Simulation summary

formula, symmetry, system, lab value, theory, remark, result
tetragonal MgW4Ir5, "P4/mmm, no. 123", -, -, vdW-DF2, doubtful: it includes the strain energy of another functional's geometry, E_form -0.22 eV/atom
Ba4ScBi3O12, Im-3m, "Fe substituting for Bi, 1 in 6", -, GGA-PBEsol, -, energy of substitution -0.62 eV
Ti4BiN2S, P-6m2, "(11-20) surface, 6.4 Å film", -, r²SCAN, -, workfunction 3.79 eV
Zr6VSb2, P-62m, -, -, HSE, -, E_form -0.52 eV/atom
tetragonal Zr6In4AlGa, "I4/mmm, no. 139", -, -, HISS, -, "near-Fermi-level density of states (DOS, window half-width ≈ 0.4 eV) 0.486 states/eV per atom; largest normal-mode wavenumber at the simulation cell's Brillouin-zone center 320.2 cm⁻¹; mixing energy relative to Zr3In2Al and Zr3In2Ga in the P4/mmm structure 1.905 meV per atom"
hexagonal La3CuSnS7, "P63, no. 173", "Ag incorporated on the Cu sublattice, 1 in 4", -, optB88-vdW, -, calculated maximum gap around the Fermi energy 1.829 eV; calculated gap between the highest occupied and lowest unoccupied levels 1.829 eV
Ba6CaMg, -, "(100)-oriented slab, about 10 Å thick ({110} on the underlying tetragonal axes), with Y for the outermost Ca", -, GGA-PBEsol, -, workfunction 2.47 eV
monoclinic La2MoO6, "P21/c, no. 14", "neutral native La interstitial, 36-atom cell", "undoped La2MoO6 (I-42m): band gap = 3.65 eV (powder, absorption edge from reflection spectrum)", HSE, -, calculated maximum gap around the Fermi energy 2.007 eV; total spin moment per cell 1 μB; largest on-site spin moment 0.549 μB
cubic TaTi3C4, "Pm-3m, no. 221", "neutral missing C atom (next to 6 Ti), 32-atom cell", -, HSE, -, "near-Fermi-level density of states (DOS, window half-width ≈ 0.4 eV) 0.209 states/eV per atom"
trigonal Mo3SnS7Te, "P3m1, no. 156", -, -, rVV10, -, E_form -0.60 eV/atom
Zn4SeTe3, P3m1, "neutral Zn interstitial, 32-atom cell, from the pure elements", -, r²SCAN, -, formation energy E_f 2.17 eV
rhombohedral Sc4S (10-11) surface, "R-3m, no. 166", 11.7 Å film, -, r²SCAN, -, "near-Fermi-level density of states (DOS, window half-width ≈ 0.2 eV) 1.069 states/eV per atom"
monoclinic LaCO, "C2/m, no. 12", -, -, B3LYP, doubtful: the cell isn't fully relaxed, calculated maximum gap around the Fermi energy 5.044 eV; calculated gap between the highest occupied and lowest unoccupied levels 5.044 eV
tetragonal Ti2NbMn3, "P4/mmm, no. 123", "neutral missing Mn atom (next to 4 Nb and 4 Ti), 24-atom cell", -, MVS, doubtful, "near-Fermi-level density of states (DOS, window half-width ≈ 0.4 eV) 0.990 states/eV per atom; spin polarization near E_F -30.84 %; total spin moment per cell 12.95 μB; largest on-site spin moment 3.131 μB"
Rb2Na4AsP, Pmm2, -, -, HSE, -, conduction-band effective mass 0.13 m_0
Sr8PtBi5, I-4, -, -, GGA-PBEsol, -, "near-Fermi-level density of states (DOS, window half-width ≈ 0.4 eV) 0.543 states/eV per atom"
monoclinic HfZrS2Se2, "P2/m, no. 10", -, -, r²SCAN0, -, calculated maximum gap around the Fermi energy 2.080 eV; calculated gap between the highest occupied and lowest unoccupied levels 2.080 eV
rhombohedral Zr2Ni3Ir, "R-3m, no. 166", -, -, GGA-PBEsol, -, mean atomic volume 14.3 Å³/atom
tetragonal Nb4SiBi2 (101) surface, "I4/mcm, no. 140", 11.1 Å film, -, GGA-PBEsol, -, γ_surf 1.80 J m-2
Y2ScGaN4, C2/m, "neutral Y-on-Sc antisite, 32-atom cell, from the pure elements", -, PET-OMat-S (machine-learned potential), -, formation energy E_f 0.55 eV
tetragonal CrN, "I4/m, no. 87", -, -, HSE12, "doubtful: the cells may differ in a second way, such as a distortion that only some of them made, so their differences needn't come from the stated change", "near-Fermi-level density of states (DOS, window half-width ≈ 0.4 eV) 0.339 states/eV per atom"
trigonal CsHgBiF6, "P312, no. 149", -, -, r²SCAN+D4, -, mean atomic volume 22.8 Å³/atom
monoclinic MoNiB2, "P21/m, no. 11", -, -, mBEEF, -, calculated bandgap 0.00 eV
cubic AuInCr4S8, "F-43m, no. 216", "neutral Au on the Cr site, 28-atom cell, from the pure elements", -, GGA-PBEsol, -, formation energy E_f 2.54 eV
SrCaMgP2, -, "(110)-oriented slab, about 8 Å thick (on the ordered crystal's own axes)", -, DFT-LDA, -, electron affinity (EA) 2.43 eV
monoclinic SrSb2O6, "C2/m, no. 12", -, -, GGA-PBEsol, doubtful, hole eff. mass (directional harmonic avg.) 4.284 m_0
β-NaFeO2-type MgSnN2, -, "vanadium incorporated on the Sn sublattice, 1 in 8", -, MS2, doubtful: it includes the strain energy of another functional's geometry, energy of substitution -1.55 eV
cubic Pd3Bi2S2, "I213, no. 199", "neutral native Pd interstitial, 28-atom cell", -, r²SCAN+rVV10, -, "near-Fermi-level density of states (DOS, window half-width ≈ 0.4 eV) 0.268 states/eV per atom"
monoclinic Fe3Ir8 (100) surface, "C2/m, no. 12", 8.1 Å film, -, HISS, -, calculated bandgap 0.00 eV
tetragonal CaRuP, "P4/nmm, no. 129", -, -, HSE12, -, "near-Fermi-level density of states (DOS, window half-width ≈ 0.2 eV) 0.511 states/eV per atom"
hexagonal NbAu2, "P6/mmm, no. 191", "Ta incorporated on the Nb sublattice, 1 in 9", -, DFT-LDA, -, "near-Fermi-level density of states (DOS, window half-width ≈ 0.4 eV) 0.378 states/eV per atom"
monoclinic Ca3Zn2Si4, "C2/m, no. 12", -, -, SOGGA, doubtful: it includes the strain energy of another functional's geometry, E_form -0.47 eV/atom